First-principles data

formula  symmetry  system  theory  remark  result  measured
Si4Ge2CSn  P3m1  -  PET-MAD-S 1.6 (machine-learned potential)  -  energy of formation 0.42 eV per atom  -
(10-10)-oriented w-AlN surface  -  8.1 Å thick layer  GGA-PBEsol  -  calculated band gap 2.58 eV  bulk AlN (hexagonal, P63mc): band gap = 5.9 eV (293 K)
CdZn11  Pmm2  -  GGA-PBE  doubtful  density of states within about 0.4 eV of the Fermi level 0.283 states/eV per atom  -
(100)-oriented Li3SbO4 surface  I4/mmm  10.4 Å thick layer  DFT-LDA  -  ionization potential 6.09 eV  -
(11-20)-oriented Al2O3 surface  R-3  9.6 Å thick layer  PBE0@PBE  -  calculated band gap 6.23 eV  bulk Al2O3 (α, R-3c): band gap = 8.8 eV (direct)
Ti2W3  C2/m  -  GGA-PBEsol  -  energy of formation -0.05 eV per atom  -
MnReGe2  P2_1  -  r²SCAN  -  net moment 0.73 μB per atom  -
TaNb2CN2  Imm2  Hf(Nb) center (site 2 of 2), (001) biaxial strain ε∥ = +1.5% (ordered-cell indexing), 25% Hf  optB88-vdW  -  density of states within about 0.4 eV of the Fermi level 0.383 states/eV per atom  -
NiFe  Pmma  -  GGA-PBEsol  -  net moment 1.57 μB per atom  Fe0.5Ni0.5 (alloy, Fm-3m): saturation moment per atom = 1.69 μB (experimental value quoted from Swartzendruber et al.)
(001)-oriented PbF2 surface  P4_12_12  12.1 Å thick layer  optB86b-vdW  -  ionization potential 6.63 eV  -
rhombohedral Sb2Se3  -  2D slab, number of layers: 3  PBE+D3(BJ)  -  ionization potential 5.07 eV  Sb2Se3 (orthorhombic, Pbnm setting, Pnma): ionisation energy = 5.13 eV ((100) face, XPS valence band edge and secondary electron cut-off)
ordered GeTe0.25S0.75  -  2D slab  GGA-PBEsol  -  electron affinity 3.42 eV  -